DFT results

| formula | space group | system | functional | remark | result | experiment |
|---|---|---|---|---|---|---|
| TiMoSeTe$_3$ | P3m1 | neutral Se vacancy (VSe) (site 1 of 2), 36-atom cell, chemical potentials of the pure elements | rev-vdW-DF2 | - | formation energy E$_f$ 3.05 eV | - |
| FeAl6 | Cmcm | Cd substituting for Al (site 1 of 3), 1 in 24 | r²SCAN-L | - | near-Fermi-level density of states (DOS, window half-width ≈ 0.4 eV) 0.327 states/eV per atom | - |
| Ti$_2$RuNi$_2$Al$_5$ | P4/mmm | - | SOGGA | - | near-Fermi-level density of states (DOS, window half-width ≈ 0.2 eV) 0.605 states/eV per atom | - |
| Nb$_4$AlSiC$_2$ | P-6m2 | - | PBEsol | - | single-crystal elastic constant C33 303.5 GPa; single-crystal elastic constant C44 169.2 GPa; VRH Poisson's ratio 0.260; polycrystalline longitudinal sound velocity 7.223 km s⁻¹; isotropic aggregate V$_S$ 4.114 km s⁻¹; θ$_D$ from elastic constants 565.1 K | - |
| RbTlZn$_2$Sb$_2$ (11-20) surface | P-3m1 | 9.0-Å-thick slab | LDA | doubtful: it includes the strain energy of another functional's geometry | surface energy σ 0.53 J/m^2 | - |
| Sr$_7$In$_3$O$_2$ | P2/m | - | r²SCAN | - | cell parameter a 5.116 angstrom; lattice parameter b 5.267 angstrom; unit-cell edge length c 12.98 angstrom | - |
| TaIr | Pmma | - | HISS | - | near-Fermi-level density of states (DOS, window half-width ≈ 0.4 eV) 0.572 states/eV per atom | - |
| Ti2Zn5Si | Pbam | (100) surface, 13.7 Å film | PBEsol | - | WF 3.57 eV | - |
| silver tetrabromomercurate(II) (Ag$_2$HgBr$_4$) | I-42m | neutral Br antisite on the Hg site (BrHg), 35-atom cell, chemical potentials of the pure elements | HSE06 | doubtful: it includes the strain energy of another functional's geometry | formation energy E$_f$ 2.97 eV | - |
| La$_2$VAsO$_8$ | I-4m2 | - | r²SCAN | - | median optical excitation energy 8.679 eV | - |
| MgHN | Ama2 | - | PBEsol | - | atomic volume 9.5 Å³ per atom | MgHN (P6/m): volume 11.87 Å³/atom (300 K, diffraction) |
| MnFeS3 | P21/m | (100) surface, 11.1 Å film | HSE06 | - | near-Fermi-level density of states (DOS, window half-width ≈ 0.2 eV) 0.091 states/eV per atom; near-E$_F$ spin polarization 77.30 %; maximum atom-resolved spin moment 3.645 Bohr magnetons | - |
| strontium disilicide (SrSi$_2$) | R-3m | K-for-Sr substitution (KSr), site fraction 1/8 | OFR2 | - | near-Fermi-level density of states (DOS, window half-width ≈ 0.4 eV) 0.189 states/eV per atom | - |
| NaBH3 | P-1 | neutral H vacancy (site 3 of 3), 60-atom cell | HSE06 | - | mean radial displacement of the defect's first coordination shell (positive outward) 0.156 angstrom; largest atomic shift in the host crystal 0.156 angstrom | - |
| YSc$_2$In$_2$N$_5$ | R3m | Ti-for-Sc substitution (TiSc) (site 1 of 2), dopant: Ti, 16.7% | PBEsol | - | calculated largest energy gap near the Fermi level 1.040 eV; calculated E$_{gap}$ (HOMO-LUMO) 0.000 eV | - |
| A15 V$_3$Au | - | Zn-for-Au substitution ($\mathrm{Zn_{Au}}$), site fraction 1/8 | MACE-MPA-0 (machine-learned potential) | - | energy of substitution 0.08 eV | - |
| CaIn$_6$Ga | P4/mmm | neutral In vacancy (VIn) (site 1 of 2), 32-atom cell, chemical potentials of the pure elements | r²SCAN | - | formation energy E$_f$ 0.60 eV | - |
| CPb$_3$ | Pmmn | - | OFR2 | - | near-Fermi-level density of states (DOS, window half-width ≈ 0.4 eV) 0.453 states/eV per atom | - |
| Ti$_4$AgAl$_5$ (1 1 0) surface | P4/mmm | 6.0-Å-thick slab | vdW-DF3-opt1 | doubtful: it includes the strain energy of another functional's geometry | surface energy σ 1.78 J/m^2 | - |
| SrMg$_2$Ti$_2$O$_7$ | Cm | - | optPBE-vdW | doubtful | orientationally averaged effective hole mass (harmonic average) 2.098 m_0 | - |
| CrWN$_2$ (11-20) surface | R3m | 4.3-Å-thick slab | vdW-DF-cx | not the ground state | calculated E$_g$ 0.00 eV | - |
| MoGeSi | P4/mmm | (110) surface, 9.2 Å film | LDA | - | WF 4.35 eV | - |
| Ba$_2$SrMnO$_6$ | Fm-3m | - | vdW-DF | - | near-Fermi-level density of states (DOS, window half-width ≈ 0.4 eV) 0.687 states/eV per atom; near-E$_F$ spin polarization 55.51 %; maximum atom-resolved spin moment 1.324 Bohr magnetons | - |
| Y$_2$ZnAl | P4/mmm | neutral Y vacancy (VY), 32-atom cell, chemical potentials of the pure elements | HSE06 | doubtful: it includes the strain energy of another functional's geometry | formation energy E$_f$ 2.53 eV | - |
| RbNaMg2P2 | P4mm | neutral Rb vacancy, 24-atom cell | r²SCAN+D3(BJ)-ATM | doubtful | net spin magnetization integrated over the cell 0.470 Bohr magnetons; maximum atom-resolved spin moment 0.057 Bohr magnetons | - |
| GaAl$_2$N$_3$ | Cc | - | rev-vdW-DF2 | - | calculated E$_g$ 3.39 eV | GaAl2N3 (alloy, P63mc): band gap 4.87 eV (film, optical transmittance and reflectance) |
| cadmium indium oxide (CdIn$_2$O$_4$) | I4$_1$/amd | Se-for-In substitution (SeIn), site fraction 1/8 | r²SCAN | doubtful | mean dopant-site bond length (CN = 6) 2.163 angstrom | - |
| Ca$_4$InSb | P4/mmm | neutral In vacancy (VIn), 24-atom cell, chemical potentials of the pure elements | TM | doubtful: it includes the strain energy of another functional's geometry | formation energy E$_f$ 2.14 eV | - |
| HfNiGe$_2$ | P4/nmm | - | r²SCAN | - | atomic volume 15.8 Å³ per atom | - |
| Ba2CdSb2 | Ibam | - | r²SCAN | - | cell parameter a 7.402 angstrom; lattice parameter b 14.45 angstrom; unit-cell edge length c 7.175 angstrom | - |
| Zr$_2$Pt$_9$Sn | P4/mmm | Ni-for-Pt substitution (NiPt) (site 2 of 4), site fraction 1/18 | r²SCAN+rVV10 | doubtful: it includes the strain energy of another functional's geometry | energy of substitution 0.80 eV | - |
| La$_2$Fe$_2$In | P4/mbm | Sn-for-In substitution (SnIn), site fraction 1/6 | PET-OMat-S (machine-learned potential) | - | energy of substitution -0.54 eV | - |